Calculated properties

- Ca<sub>5</sub>Al<sub>2</sub>Bi<sub>6</sub> in Pbam: r2SCAN+rVV10 energy of formation -0.76 eV/atom
- AgCoF<sub>6</sub> in P-1: DFT (r2SCAN) energy of formation -1.67 eV/atom
- Lu2AgHg in Fm-3m: r2SCAN+rVV10 energy of formation -0.44 eV/atom
- Gd2Ti2O7 in Fd-3m: DFT (r2SCAN) energy of formation -3.59 eV/atom; vs experiment: formation enthalpy = -3.602 eV/atom (high-temperature oxide melt solution calorimetry)